Calculated properties

| crystal | symmetry | case | method | result | experiment |
|---|---|---|---|---|---|
| Na₄U₃RuN₈ | R-3m | - | r²SCAN | theoretical band gap 0.21 eV | - |
| HfRbCsSe<sub>3</sub> | C2/c, #15 | - | r²SCAN+rVV10 | mean Bader basin volume (Cs) 41.5 Å³; mean Bader basin volume (Rb) 29.0 Å³; mean Bader basin volume (Hf) 14.9 Å³; mean Bader basin volume (Se) 41.9 Å³ | - |
| CsNa2Ca2F7 | I4/mmm | - | r²SCAN | electron density of states mass 0.53 m_e; effective density of conduction states at 300 K 9.6e+18 per cm³; distance to the next conduction band 1.11 eV; hole mass 5.3 m_e; hole density of states mass 9.3 m_e; effective density of valence states at 300 K 7.1e+20 per cm³ | - |
| Am<sub>3</sub>AlO<sub>5</sub> | I4/mcm, #140 | - | r²SCAN | states at Fermi level with spin-orbit coupling 0.83 per eV per atom | - |
| ZrTiPd14 | P4/mmm | - | r²SCAN | formation energy -0.40 eV/atom | - |
| Sc2HfCuAu2Zn3 | Amm2 | - | r²SCAN | bulk modulus 118 GPa | - |
| BiNb<sub>2</sub>Ti<sub>4</sub> | C2, #5 | - | r²SCAN | states at the Fermi level per eV per atom of its element (Ti 3d) 1.11; states at the Fermi level per eV per atom of its element (Nb 4d) 0.70; states at the Fermi level per eV per atom of its element (Bi 6s) 0.019; states at the Fermi level per eV per atom of its element (Bi 6p) 0.11 | - |
| Sc<sub>2</sub>I<sub>2</sub>Cl | C2/m, #12 | - | r²SCAN+rVV10 | electron density of states mass 3.5 m_e; effective density of conduction states at 300 K 1.7e+20 per cm³; distance to the next conduction band 0.15 eV; hole mass 2.8 m_e; hole density of states mass 2.7 m_e; effective density of valence states at 300 K 1.1e+20 per cm³ | - |
| Co<sub>2</sub>MgY<sub>6</sub> | Immm, #71 | - | r²SCAN | nearest neighbours (Co–Co) 2.20 Å; nearest neighbours (Y–Co) 2.73 Å; nearest neighbours (Y–Mg) 3.12 Å | - |
| TaZr<sub>3</sub>Te<sub>8</sub> | R-3m, #166 | - | r²SCAN+rVV10 | formation energy -0.86 eV/atom | - |
| In<sub>3</sub>Hf<sub>2</sub>Mg | Cmmm, #65 | - | r²SCAN | colour CIELAB (L*) 78; colour CIELAB (a*) 0.00; colour CIELAB (b*) -4; colour CIELAB (C*) 4 | - |
| AlFeTi<sub>2</sub> | P4/mmm, #123 | - | r²SCAN | mean Bader basin volume (Ti) 11.3 Å³; mean Bader basin volume (Fe) 17.6 Å³; mean Bader basin volume (Al) 19.2 Å³ | - |
| NbBaO<sub>2</sub>N | P4mm, #99 | - | r²SCAN | bulk modulus 105 GPa | - |
| La<sub>4</sub>CS<sub>3</sub> | P2/c, #13 | - | r²SCAN | shear modulus 47.0 GPa; Young's modulus 119 GPa; Poisson ratio 0.27; density 5.58 g/cm³; hydrostatic bulk modulus 84.3 GPa; universal anisotropy index 0.90 | - |
| Rh<sub>2</sub>NiSe<sub>4</sub> | C2/m, #12 | - | r²SCAN | net magnetic moment 0.00 μB/atom | - |
| PuSr<sub>2</sub>Cl<sub>8</sub> | C2/m, #12 | - | HSE | theoretical least direct gap 2.45 eV | - |
| HoPo | Fm-3m, #225 | - | r²SCAN+rVV10 | states at the Fermi level per eV per atom of its element (Ho 5d) 1.04; states at the Fermi level per eV per atom of its element (Po 6p) 0.078 | - |
| C<sub>4</sub>H<sub>6</sub>ClN<sub>3</sub>O<sub>5</sub> | Pca2<sub>1</sub>, #29 | - | r²SCAN+rVV10 shifted to the HSE06 gap | refractive index at long wavelengths 1.70; electronic permittivity 2.90; refractive index at 589 nm 1.74; birefringence at long wavelengths 0.157; birefringence at 589 nm 0.183; Abbe number 28 | - |
| Al<sub>2</sub>InBiS<sub>6</sub> | C2/c, #15 | - | r²SCAN | mean Bader basin volume (Bi) 21.6 Å³; mean Bader basin volume (In) 15.6 Å³; mean Bader basin volume (Al) 5.4 Å³; mean Bader basin volume (S) 30.5 Å³ | - |
| C<sub>20</sub>H<sub>14</sub>I<sub>2</sub>N<sub>4</sub>O<sub>2</sub> | P-1, #2 | - | r²SCAN+rVV10 | volume 11.5 Å³/atom | volume 12.58 Å³/atom (293 K, diffraction) |
| CuZn2F6 | P42/mnm | - | r²SCAN | nearest neighbours (Cu–F) 1.92 Å; nearest neighbours (Zn–F) 1.96 Å | - |
| Ga<sub>2</sub>In<sub>2</sub>Ag<sub>5</sub> | C2/m, #12 | - | r²SCAN | absorption of a small sphere in water (400 to 700 nm) 10 μm²/μm³; absorption of a small sphere in water (700 to 1350 nm) 3.1 μm²/μm³ | - |
| ZnCo<sub>2</sub>CrC | P4/mmm, #123 | - | r²SCAN | net magnetic moment 0.89 μB/atom | - |
| Ra<sub>2</sub>Cu<sub>2</sub>CmNbO<sub>8</sub> | P4/mmm, #123 | - | r²SCAN+U | formation energy -2.57 eV/atom | - |
| RbZnI3 | Cmc21 | - | r²SCAN+rVV10 | volume 40.8 Å³/atom | - |
| V<sub>2</sub>MnSbO<sub>8</sub> | Cmmm, #65 | - | r²SCAN+U shifted to the HSE06 gap | refractive index at long wavelengths 2.64; electronic permittivity 6.99; refractive index at 589 nm 4.07; birefringence at long wavelengths 0.431; birefringence at 589 nm 2.900; onset of direct absorption at 1 per μm 2.12 eV | - |
| Sn<sub>5</sub>Ir<sub>6</sub>B<sub>2</sub> | P-62m, #189 | 193Ir Mössbauer spectrum | r²SCAN | isomer shift against Ir metal (Ir) -0.57 mm/s | - |
| C<sub>24</sub>H<sub>38</sub>Cu<sub>4</sub>I<sub>6</sub>N<sub>4</sub>O<sub>4</sub> | P-1, #2 | - | r²SCAN+rVV10 | electrons per atom (filled shells, N 2p) 2.8; band centre from the valence band top (filled shells, N 2p) -6.96 eV; electrons per atom (filled shells, H 1s) 0.6; band centre from the valence band top (filled shells, H 1s) -6.90 eV; electrons per atom (filled shells, Cu 3d) 9.8; band centre from the valence band top (filled shells, Cu 3d) -1.42 eV | - |
| PdGe<sub>13</sub>Si<sub>17</sub>P | P1, #1 | - | r²SCAN | nearest neighbours (Si–P) 2.29 Å; nearest neighbours (Pd–Si) 2.32 Å; nearest neighbours (Si–Si) 2.34 Å; nearest neighbours (Ge–P) 2.35 Å; nearest neighbours (Ge–Si) 2.38 Å | - |
| CsICl3 | I4/mmm | - | r²SCAN+rVV10 | nearest neighbours (I–Cl) 2.54 Å; nearest neighbours (Cs–Cl) 4.09 Å | - |
| Ir<sub>2</sub>MnTe<sub>6</sub> | C2/m, #12 | - | r²SCAN | magnetisation 0.16 T; spin polarisation at Fermi level 9 % | - |
| K3Ac3PuSe8 | R-3m | - | r²SCAN+rVV10 | electrons per atom (filled shells, K 3p) 6.0; band centre from the valence band top (filled shells, K 3p) -12.91 eV; electrons per atom (filled shells, Ac 6d) 1.7; electrons per atom (filled shells, Ac 5f) 0.4; band centre from the valence band top (filled shells, Ac 5f) -1.95 eV; electrons per atom (filled shells, Pu 6d) 2.3 | - |